DFT results

| Crystal | Symmetry | System | Method | Remark | Result | measured |
|---|---|---|---|---|---|---|
| I1 In1 P1 Ta1 | P3m1 | two-dimensional structure, 3 monolayers | rev-vdW-DF2 | doubtful | work function 3.49 eV | - |
| Co4 Fe1 Mn3 P4 | Pm | - | DFT (PBEsol) | - | calculated band gap 0.00 eV | - |
| Se4 Sn1 Ti1 | C2/m | - | PET-OMat-S (machine-learned potential) | doubtful: it includes the strain energy of another functional's geometry | formation energy -0.65 eV/atom | - |
| NbSe₂ (niobium diselenide) | - | two-dimensional structure | LDA (VWN) | doubtful | density of states within about 0.4 eV of the Fermi level 0.717 states/eV per atom | - |
| (001)-oriented Ge2 Ni1 Ru1 surface | P2₁/m | 6.3 Å thick film | DFT (PBEsol) | - | mean distance to the nearest neighbour 2.358 Å; distance between the film's outermost nuclei 5.373 Å; shortest distance between two atoms 2.336 Å | - |
| Al1 Nb1 | Cmmm | - | PET-OMat-S (machine-learned potential) | - | formation energy -0.28 eV/atom | - |
| In2CO | P3m1 | (11-20) surface, 3.7 Å film | PW91 | doubtful: it includes the strain energy of another functional's geometry | surface energy 0.81 J/m2 | - |
| (100)-oriented Co1 Fe1 Ni1 surface | Imm2 | 6.2 Å thick film | RPBE | - | work function 3.79 eV | - |
| (0001)-oriented Co3 Nb1 surface | P6₃/mmc | 8.3 Å thick film | RPBE | doubtful: it includes the strain energy of another functional's geometry | surface energy 2.44 J/m2 | - |
| Mo1 N3 W2 | P3m1 | V_{W} (q = 0) (site 1 of 4), 48-atom supercell, referenced to the pure elements | PET-OMat-S (machine-learned potential) | - | formation energy 1.71 eV | - |
| N2 Nb1 Zr1 | Pmma | O_{N} (next to 2 Nb and 4 Zr), 12.5% O-doped | DFT (PBEsol) | - | lattice constant a 5.509 Å; lattice constant b 3.045 Å; lattice constant c 5.288 Å; mean distance from the doped site to its 6 nearest neighbours 2.266 Å; change in volume per atom 0.156 % | - |
| (010)-oriented ordered Ge₀.₅SiSn₀.₅C surface | Cm | 5.2 Å thick film | DFT (PBEsol) | - | mean distance to the nearest neighbour 1.982 Å; distance between the film's outermost nuclei 4.570 Å; shortest distance between two atoms 1.780 Å | - |
| As2 Fe1 K1 Ni1 | I4̄m2 | - | MACE-MPA-0 (machine-learned potential) | - | elastic constant C44 19.51 GPa; Poisson's ratio (Hill average) 0.294; longitudinal speed of sound in a polycrystal 3.680 km/s; transverse speed of sound in a polycrystal 1.988 km/s; elastic Debye temperature 243.9 K | - |
| Ta5NbC6 | C2/m | (100) surface, 4.7 Å film | r2SCAN meta-GGA | doubtful: it includes the strain energy of another functional's geometry | surface energy 3.62 J/m2 | - |
| hcp copper | - | V_{Cu} (q = 0), 36 atoms/cell | DFT (PBE) | - | density of states within about 0.4 eV of the Fermi level 0.310 states/eV per atom | - |
| rutile ZnF2 | P42/mnm | - | SevenNet-l3i5 (machine-learned potential) | - | volume 12.2 Å³/atom | volume 11.56 Å³/atom (293 K, diffraction) |
| (001)-oriented C1 Na1 O2 surface | P2₁/c | 20.8 Å thick film | DFT (PBEsol) | - | surface energy 1.76 J/m2 | - |
| (100)-oriented ordered Ba₁.₅Sr₀.₅Bi surface | Immm | 5.3 Å thick film | DFT (PBEsol) | - | electron affinity 0.77 eV | - |
| ordered SnS₀.₅Se₀.₅ | - | two-dimensional structure | HSE06 hybrid DFT | doubtful: the k-points may have missed a band edge, or a crossing of bands | calculated band gap 1.56 eV | - |
| ordered MgZnSn₀.₅Si₀.₅O₄ | Imm2 | - | DFT (PBE) | doubtful | hole mass (harmonic mean over directions) 2.181 m_e | - |
| P2 Pt1 Se6 Sn1 | C2 | two-dimensional structure, 2 monolayers | r2SCAN meta-GGA | - | electron affinity 4.61 eV | - |
| (112̄0)-oriented As1 Cd2 Cl1 surface | P3m1 | 6.7 Å thick film | DFT (PBE) | - | surface energy 0.14 J/m2 | - |
| MoNbS2Se2 | P-6m2 | neutral Mo vacancy, 24-atom cell, from the pure elements | vdW-DF-cx | doubtful: it includes the strain energy of another functional's geometry | formation energy 6.54 eV | - |
| ordered In₀.₂₅Ga₀.₂₅Al₀.₅N | P4̄2m | In_{Al} (q = 0), 32-atom supercell, referenced to the pure elements | PET-MAD-S 1.6 (machine-learned potential) | - | formation energy 3.27 eV | - |